First-principles data

Within r2SCAN meta-GGA, fct FePt (P = 10 GPa) is found to have a volume of 13.3 Å³ per atom. As measured, FePt (P4/mmm) at ambient pressure has a volume of 13.80 Å³/atom (diffraction).
Within SevenNet-l3i5 (machine-learned potential), cubic K2ReCl6 (remark: not the ground state) is found to have a volume of 28.7 Å³ per atom. Measurements on it find a volume of 26.64 Å³/atom (diffraction).